Formula, Space group, System, Functional, Remark, Result, measured
tetragonal Ga3P2Bi, I-4m2, -, DFT-PBE, -, formation energy from the elements -0.17 eV atom⁻¹, -
orthorhombic ordered In0.5Ga0.5S, Pmn21, -, PET-OMAD-S (machine-learned potential), -, formation energy from the elements -0.56 eV atom⁻¹, -
cubic SrPbCrNbO6, F-43m, -, PBE0, -, magnetic moment 0.30 μB/atom, -
GeSi7C8, R3m, +0.8% biaxial strain in the (0001) plane, PET-OMat-S (machine-learned potential), -, V/N 10.8 Å³ per atom, -
tetragonal Hf-Ag compound Hf2Ag, I4/mmm, -, AM05, -, DOS near E_F (about ±0.2 eV) 0.411 states/eV per atom; average v_F 4.741 10⁵ m/s, -
hexagonal ZrCo6Ge4Si2, P-6m2, -, LDA (VWN), -, DOS near E_F (about ±0.4 eV) 0.706 states/eV per atom, -
TaOS, Cmmm, -, MACE-MPA-0 (machine-learned potential), -, lowest optical phonon frequency at Γ (imaginary shown as negative) 32.62 cm^-1, -
orthorhombic aluminum oxide (Al2O3), Cmc21, -, GW (G0W0@PBE), -, calculated direct band gap 7.091 eV, Al2O3 (R-3c): band gap = 8.8 eV
LaOBiS2, -, "sheet, -1.6% biaxial strain in its plane", DFT-PBE, -, E_vac − E_CBM 4.26 eV, -
HfSi2C3, P3m1, -, PET-MAD-S 1.6 (machine-learned potential), without LO-TO splitting, highest Γ-point phonon frequency 897 cm^-1, -
trigonal CdGeSb2Te5, P3m1, (0001) plane strained biaxially by +2%, PBE0@PBE, "doubtful: the step to a band edge, which was taken from another method's bands, may not hold here", calculated direct band gap 0.989 eV, -
Pu2C3-type La2C3, -, "-1.5% [111] uniaxial strain, lateral dimensions fixed", DFT-PBE, -, shortest C–X distance (X in the first shell) 1.331 Å; distance from C to its farthest first-shell neighbor 1.331 Å, -